First-principles data

Crystal & Functional & Volume [Å^3/atom] & lab value \\
\hline
α-manganese molybdate & r2SCAN0 & 14.2 & volume = 14.23 Å³/atom (diffraction) \\
bytízite (Cu$_{3}$SbSe$_{3}$) & LAK & 22.6 & volume = 20.70 Å³/atom (diffraction) \\